{"formula": "LaNa3Nb2O12Ti2", "sg": "C2", "xc": "DFT-r2SCAN", "mean atomic volume [Å³/atom]": 12}
{"formula": "ScMn6Sn2Ge4", "sg": "P6/mmm", "xc": "DFT-r2SCAN", "mean atomic volume [Å³/atom]": 15}
{"formula": "AgBr6Sr", "sg": "P-1", "xc": "r2SCAN+rVV10", "mean atomic volume [Å³/atom]": 34}
{"formula": "CaIn4MgS8", "sg": "R3m", "xc": "DFT-r2SCAN", "mean atomic volume [Å³/atom]": 24}
{"formula": "LiSi2Y2", "sg": "P4/mbm", "xc": "DFT-r2SCAN", "mean atomic volume [Å³/atom]": 22}
{"formula": "C3N3OTl", "sg": "C2/c", "xc": "DFT-r2SCAN", "mean atomic volume [Å³/atom]": 16, "experiment": "volume = 16.21 Å³/atom (293 K, diffraction)"}
{"formula": "Sr2CoPoO6", "sg": "P21/c", "xc": "r2SCAN+U", "mean atomic volume [Å³/atom]": 13}
{"formula": "MnO6PuRa2", "sg": "Fmmm", "xc": "r2SCAN+U", "mean atomic volume [Å³/atom]": 15}
{"formula": "MoPdPt14", "sg": "P4/mmm", "xc": "DFT-r2SCAN", "mean atomic volume [Å³/atom]": 15}
{"formula": "NSi6V10", "sg": "P-31m", "xc": "DFT-r2SCAN", "mean atomic volume [Å³/atom]": 12}
{"formula": "Fe5Hf6Ni", "sg": "Immm", "xc": "DFT-r2SCAN", "mean atomic volume [Å³/atom]": 16}
{"formula": "NiO4VZn", "sg": "Imma", "xc": "r2SCAN+U", "mean atomic volume [Å³/atom]": 10}